## AlSbO₄ (space group Pnc2)
SevenNet-l3i5 (machine-learned potential) results
volume: 10.4 Å³ per atom

## AsO₂ (space group Pnma)
rev-vdW-DF2 results
volume: 13.7 Å³ per atom
experiment: volume = 13.63 Å³/atom (diffraction)

## Hf₅Ru₄Co (space group P4/mmm)
PET-OMat-S (machine-learned potential) results
volume: 16.8 Å³ per atom

## double perovskite Sr₂CeIrO₆
PBEsol results
volume: 13.9 Å³ per atom
experiment: volume = 14.07 Å³/atom (diffraction)

## Fe₂Ir₃Zn (space group P4/mmm)
MACE-MPA-0 (machine-learned potential) results
volume: 13.7 Å³ per atom

## Hf₃NbN₄ (space group R-3m)
PET-OMat-S (machine-learned potential) results
volume: 11.5 Å³ per atom

## Mg₄Ti₂SiGeN₈ (space group Pm)
revTPSS results
volume: 11.9 Å³ per atom

## Ba4SO3 (space group Cmce)
HSE06 results
volume: 23.8 Å³ per atom

## HgZn2SSe2 (space group Cm)
MACE-MPA-0 (machine-learned potential) results
volume: 24.7 Å³ per atom

## Sc2SiO5 (space group I41/amd)
r²SCAN results
volume: 12.5 Å³ per atom

## Mg₂YCu₂Ge₂ (space group R-3m)
r²SCAN results
volume: 17.8 Å³ per atom

## Zr2NbSb (space group P4/mmm)
PET-OMat-S (machine-learned potential) results
volume: 21.3 Å³ per atom